Calculated properties

According to GGA-PBEsol, Hg2SSe(11-20) surface [P3m1] (8.5 Å thick layer) has an electron affinity (EA) of 4.70 eV.
According to SCAN, GaN(10-10) surface (11.2 Å thick layer) has an electron affinity (EA) of 4.21 eV. Experimentally, it has an electron affinity of 4.06 eV ((10-10) face, scanning tunnelling spectroscopy in vacuum).
According to rev-vdW-DF2, a two-dimensional (2D) nanosheet of In4TeSeS2 [Pm] (2-layer-thick film) (remark: doubtful) has an electron affinity (EA) of 4.62 eV.
At the HSE06@PBE level, a sheet of claudetite (As2O3) [P21/c] (2 layers) shows an electron affinity (EA) of 1.68 eV.
According to GGA-PBEsol, InScYN3(010) surface [Imm2] (4.7 Å thick layer) has an electron affinity (EA) of 2.40 eV.
At the GGA-PBEsol level, Al2PAs(010) surface [Cm] (7.9 Å thick layer) shows an electron affinity (EA) of 4.36 eV.
According to PBE+D3(BJ), a sheet of In2SeS [R3m] (4 layers) (remark: doubtful) has an electron affinity (EA) of 5.20 eV.
According to GGA-PBE, SnS2(001) surface [Fd-3m] (7.9 Å thick layer) has an electron affinity (EA) of 5.06 eV. When SnS2 (2H polytype, hexagonal layered, P-3m1) is measured, the electron affinity is 4.16 eV (single crystal, (001) face, 300 K, IPES and XPS secondary electron cut-off).
At the HSE level, SnSi5(11-20) surface [P3m1] (slab thickness 4.0 Å, H-passivated) shows an electron affinity (EA) of 2.72 eV.
At the r²SCAN level, the (100) surface of Sr2MgWO6 [I4/m] (8.3 Å film) shows an electron affinity (EA) of 3.41 eV.
According to GGA-PBEsol, a two-dimensional (2D) nanosheet of GeSb2Te4 (remark: doubtful) has an electron affinity (EA) of 4.20 eV.
At the GGA-PBE level, a neutral Ge-site vacancy (5-fold site) in a sheet of Ge2PBr (32-atom simulation cell, biaxially strained in-plane by +2%) (remark: doubtful) shows an electron affinity (EA) of 5.25 eV.
According to HSE06@PBE, a two-dimensional (2D) nanosheet of Si4H has an electron affinity (EA) of 3.48 eV.
At the LDA level, a two-dimensional (2D) nanosheet of alpha-GeSe (3-layer-thick film) shows an electron affinity (EA) of 3.93 eV. When GeSe (Pnma) is measured, the electron affinity is 4.27 eV (ionisation energy less the band gap).
According to PBEsol+D3, a two-dimensional (2D) nanosheet of InSe [R3m] (2-layer-thick film) has an electron affinity (EA) of 4.63 eV. In experiments on InSe (layered, R3m), the electron affinity is 4.45 eV (few layers).
According to PBE+D3, CdMg5O6(100) surface [C2/m] (13.9 Å thick layer) has an electron affinity (EA) of 3.51 eV.
According to GGA-PBEsol, the (001) surface of GeSiO4 [C2] (19.0 Å film) has an electron affinity (EA) of 5.45 eV.
At the r²SCAN level, a two-dimensional (2D) nanosheet of Sn3S2Se4 [C2/m] (1 monolayer) shows an electron affinity (EA) of 5.18 eV.
At the GGA-PBE level, the (100) surface of rutile TiO2 [P42/mnm] (13.9 Å film) shows an electron affinity (EA) of 5.39 eV. As measured, TiO2 (rutile, P42/mnm) has an electron affinity of 3.9 eV (approximate).
According to r²SCAN+rVV10, a two-dimensional (2D) nanosheet of LaOI [P4/nmm] (1 monolayer) has an electron affinity (EA) of 2.95 eV.
According to GGA-PBEsol, Hf2MgO5(010) surface [Cmcm] (10.4 Å thick layer) has an electron affinity (EA) of 3.61 eV.
At the HSE06@PBE level, a sheet of In4Br3Cl shows an electron affinity (EA) of 2.39 eV.
At the GGA-PBE level, the (100) surface of SrZnPF [P4/nmm] (8.1 Å film) shows an electron affinity (EA) of 2.57 eV.
At the GGA-PBEsol level, vacancy-ordered double perovskite SnRb2Br6(111) surface (12.3 Å thick layer) shows an electron affinity (EA) of 4.91 eV.